Computed values

Compound	Space group	Case	lab value	Method	Remark	Theoretical bandgap energy [eV]
La₄Bi₃Te (lanthanum bismuth telluride)	#13	-	-	rVV10	-	0.0
Cs₂CeI₆ (cesium cerium iodide)	#225	-	-	HSE06	-	1.8
Cs₂PdCdBr₆ (cesium palladium cadmium bromide)	#139	-	-	LDA	-	1.0
AsS₃F	#7	using the PS₃F cell parameters	-	HSE06+D3	-	2.6
Cs₄CdBi₂Cl₁₂ (cesium cadmium bismuth chloride)	#166	-	optical gap 3.33 eV (powder, diffuse reflectance)	B3LYP	-	4.3
full-Heusler ZrCo2Ga	Fm-3m	+2% biaxial strain in the (001) plane	-	rMS-RPBEl	-	0.0
barium magnesium tungstate	#123	ordered, space group P4/mmm, 67% unlike pairs	-	HSE06	-	2.5
Zr₂InN MAX phase	-	uniaxial [0001] strain of +0.5%	-	HSE06	-	0.0
L12 PtNi₃	#221	-1% biaxial strain parallel to (111)	-	PBEsol+SOC	-	0.0
C₁₄H₁₀As₄	#2	-	-	HSE06+D3(BJ)	-	1.6
zinc fluorotitanate	#163	-	-	HSE06	-	6.5
Hf₅Se₃S	#8	-	-	PBEsol	-	0.0
molybdenum(IV) selenide	#12	-	MoSe2 (2H, P63/mmc): band gap 1.1 eV (bulk, indirect)	HISS	-	0.0
Pu4SeS3	Pm-3m	+2.4% biaxial strain in the (001) plane, other dimensions held	-	r2SCAN	-	0.0
vanadium(V) sulfide	#11	uniaxial [010] strain of +1%	-	HSE06+D3(BJ)	doubtful	0.4
beta-plumbous oxide	#57	+3.6% (100) biaxial strain, out-of-plane dimension fixed	unstrained PbO (orthorhombic beta, Pbcm): band gap 2.5 eV	HSE06	-	3.0
TaAl2O4	Imma	-	-	r2SCAN	-	0.0
Pd2NiSn	P4/mmm	-	-	PBEsol	-	0.0
rhodium aluminide	#198	-	-	LDA	-	0.0
KSrCO3F	P-6m2	-2% biaxial strain in the (0001) plane	unstrained KSrCO3F (P-6m2): optical gap 6.36 eV (single crystal, UV transmission cut-off wavelength)	HSE06@PBE	-	6.1
LaAu₂InO₄ (lanthanum gold indium oxide)	#12	-	-	PBEsol	-	1.4
Na₂MgHgF₆ (sodium magnesium mercury fluoride)	#146	ordered, space group R3, 50% unlike pairs	-	rMS-RPBEl	-	2.9
Pb4CdTe5	I4/mmm	+2% biaxial strain in the (001) plane	-	HSE06	-	0.7
Hf₂CoNi₃Si₄ (hafnium cobalt nickel silicide)	#8	shear strain of +2.25% between the [001] and [010] directions	-	PBEsol	-	0.0